formula & space group & system & method & result & experiment \\
\hline
magnesium metasilicate & P21/c & +2% biaxial strain in the (100) plane & r²SCAN & lattice constant a 18.10 Å; lattice constant b 8.998 Å; lattice constant c 5.285 Å; density 3.098 g/cm³; mean distance to the nearest neighbour 1.697 Å; shortest distance from Si to its first shell of neighbours 1.591 Å & unstrained MgSiO3 (phase not stated): density = 3.192 g/cm³ (298 K) \\
chalcopyrite AISe & I-42d & +1% biaxial strain in the (110) plane & HSE06 & calculated smallest direct gap 0.978 eV; energy relative to the unstrained cell 1.287 meV/atom; mean in-plane stress, positive in tension 0.731 GPa & unstrained AgInSe2 (I-42d): band gap = 1.2 eV (powder, optical band gap) \\
Al4AgNi2 & R3m & - & HSE06 & volume 14 Å³ per atom & - \\
Cs2ScAgF6 & Fm-3m & - & HSE06+BSE & binding energy of the lowest direct exciton 3.165 eV; refractive index at 589 nm with excitons 1.593 & - \\